Experimentally, Pd2Si (hexagonal) has a density of 9.462 g/cm³ (large cell with 96 formula units, X-ray density). According to DFT (r2SCAN), Pd2Si (Fm-3m) has a crystallographic density D$_{x}$ of 8.682 g/cc, an average nearest-neighbour interatomic distance of 2.464 angstrom, an a-axis lattice constant of 5.691 angstrom and a mean Pd–neighbor distance (10 nearest neighbors) of 2.693 angstrom.
At the DFT (PBEsol) level, Mo$_{4}$Fe (I4/m) shows an a-axis lattice constant of 6.840 angstrom, a c of 3.116 angstrom, a crystallographic density D$_{x}$ of 10.02 g/cc, an average nearest-neighbour interatomic distance of 2.636 angstrom and a mean Mo–neighbor distance (8 nearest neighbors) of 2.667 angstrom.
According to DFT (PBEsol), NbMoN$_{2}$ (P6$_{3}$/mmc) has a D(E) averaged from about 0.4 eV below to about 0.4 eV above E$_{F}$ of 0.286 states/eV per atom.
According to DFT (PBEsol), WIrCo$_{2}$ (Amm2) has an enthalpy of formation of -0.19 eV per atom.
At the DFT (r2SCAN) level, Os$_{2}$MnCoSn$_{8}$ (P42$_{1}$2) (2:2 superlattice) shows a D(E) averaged from about 0.4 eV below to about 0.4 eV above E$_{F}$ of 0.493 states/eV per atom, a degree of spin polarisation around E$_{F}$ of -31.28 % and a largest local magnetic moment (spin contribution) of 3.332 Bohr magnetons.
Measurements on DyVO4 (I41/amd) find an ordered moment of 9 μB (for Dy, 1.85 K). According to HSEsol, DyVO$_{4}$ (I4$_{1}$/amd) has a largest local magnetic moment (spin contribution) of 4.945 Bohr magnetons.
According to DFT (PBEsol), Ba2CuAgSb2 (P-3m1) (2 + 2 superlattice) has a G$_{VRH}$ of 29.24 GPa, an isotropic Young's modulus in the Voigt–Reuss–Hill (VRH) scheme of 72.84 GPa, a Poisson's ratio (Voigt–Reuss–Hill average) of 0.245, a longitudinal sound velocity v$_{l}$ (polycrystalline) of 3.648 km s⁻¹, a S-wave velocity of the polycrystalline material of 2.119 km s⁻¹ and a Debye temperature Θ$_{D}$ from the average sound velocity of 227.1 K.
At the DFT (r2SCAN) level, MoMnCoGa (F$\bar{4}$3m) (remark: doubtful) shows a D(E) averaged from about 0.4 eV below to about 0.4 eV above E$_{F}$ of 0.853 states/eV per atom, a degree of spin polarisation around E$_{F}$ of -46.41 % and a largest local magnetic moment (spin contribution) of 2.829 Bohr magnetons.
At the hybrid DFT (HSE06) level, Sn$_{2}$Ge$_{2}$SPoTe$_{2}$ (Cmm2) (2:2 superlattice) (remark: doubtful: it includes the strain energy of another functional's geometry) shows an enthalpy of formation of -0.11 eV per atom.
According to DFT (r2SCAN), Ca$_{4}$AgAuO$_{6}$ (C2/m) (1:1 superlattice) has a mean Ag–neighbor distance (4 nearest neighbors) of 2.250 angstrom and a mean Au–neighbor distance (4 nearest neighbors) of 2.208 angstrom.
At the PBEsol+SOC level, KAgBr$_{2}$ (P4/mmm) (1:1 superlattice) shows a calculated energy band gap of 0.88 eV.
At the AM05 level, TaNbAsP (Cm) (1:1 superlattice) shows a cell volume per atom of 16.3 Å³ per atom.
At the MS2 level, Hf$_{2}$Ge (I4/mcm) (remark: doubtful: it includes the strain energy of another functional's geometry) shows an enthalpy of formation of -0.73 eV per atom.
According to DFT (PBEsol), V$_{4}$MoWMnFe (Pmm2) (1:1 superlattice) has a D(E) averaged from about 0.4 eV below to about 0.4 eV above E$_{F}$ of 0.744 states/eV per atom.
At the mBEEF level, CoSiGe (P4/mbm) (1 + 1 superlattice) shows a D(E) averaged from about 0.4 eV below to about 0.4 eV above E$_{F}$ of 0.369 states/eV per atom.
According to DFT-LDA, Ti$_{4}$GeB$_{2}$P (P$\bar{6}$m2) (remark: doubtful: it includes the strain energy of another functional's geometry) has an enthalpy of formation of -0.71 eV per atom.
According to HSE12+SOC, BaAgS2 (Cmcm) has a D(E) averaged from about 0.4 eV below to about 0.4 eV above E$_{F}$ of 0.237 states/eV per atom.
At the DFT-LDA level, a sheet of HfSSe (remark: doubtful) shows an ionization energy of 5.79 eV.
At the SCAN level, MgCo2Zn3Sn2 (P3m1) shows a calculated energy band gap of 0.00 eV.
According to DFT (r2SCAN), Cd$_{3}$Hg$_{3}$S$_{4}$Se$_{2}$ (P1) (1:1 superlattice) has an electron effective mass of 0.04 m0.
According to r2SCAN+rVV10, V$_{2}$CoIrNi$_{2}$Si$_{6}$ (Pm) (1:1 superlattice) (remark: doubtful: the gap is so narrow that the bands may be inverted) has an electron effective mass of 4.39 m0.
When Al (Fm-3m) is measured, the volume is 16.41 Å³/atom (diffraction). At the hybrid DFT (HSE06) level, hexagonal close-packed Al shows a cell volume per atom of 16.4 Å³ per atom.
At the r2SCAN+D3(BJ) level, a sheet of SiP (2L, parallel orientation, P eclipsing P) shows an ionization energy of 5.89 eV.
At the DFT (r2SCAN) level, Ca$_{2}$ZrSiO$_{6}$ (P4/mmm) (1:1 superlattice) (remark: doubtful) shows an electron effective mass of 0.53 m0.
According to DFT (r2SCAN), CaYSeS (P4/mmm) (1 + 1 superlattice) has a crystallographic density D$_{x}$ of 4.298 g/cc, an average nearest-neighbour interatomic distance of 2.846 angstrom, an a-axis lattice constant of 4.025 angstrom, a c of 5.723 angstrom, a mean Se–neighbor distance (6 nearest neighbors) of 2.851 angstrom and a mean S–neighbor distance (6 nearest neighbors) of 2.851 angstrom.
According to DFT (r2SCAN), Ta$_{2}$Rh$_{2}$Cu$_{2}$Ni$_{3}$Pt$_{3}$ (R3m) (1:1 superlattice) has a D(E) averaged from about 0.4 eV below to about 0.4 eV above E$_{F}$ of 0.949 states/eV per atom.
At the mTASK level, NaPoSeS (P2/c) (2:2 superlattice) (remark: doubtful) shows a D(E) averaged from about 0.4 eV below to about 0.4 eV above E$_{F}$ of 0.201 states/eV per atom.
According to DFT (r2SCAN), YPt$_{2}$Pb (P6$_{3}$/mmc) has an enthalpy of formation of -0.88 eV per atom.
According to DFT (r2SCAN), Cs$_{4}$Cd$_{4}$P$_{2}$BiSb (P4mm) (1:1 superlattice) has an enthalpy of formation of -0.43 eV per atom.
At the DFT (PBEsol) level, Zr2TeSe (Pmc21) (1 + 1 superlattice) shows a cell volume per atom of 21.9 Å³ per atom.
According to PET-OMat-S (machine-learned potential), CoNiPt2 (Pmmm) (4 + 4 superlattice) has an enthalpy of formation of -0.10 eV per atom.
At the hybrid DFT (HSE06) level, NiPdB (P4/nbm) (2 + 2 superlattice) shows a D(E) averaged from about 0.4 eV below to about 0.4 eV above E$_{F}$ of 0.322 states/eV per atom.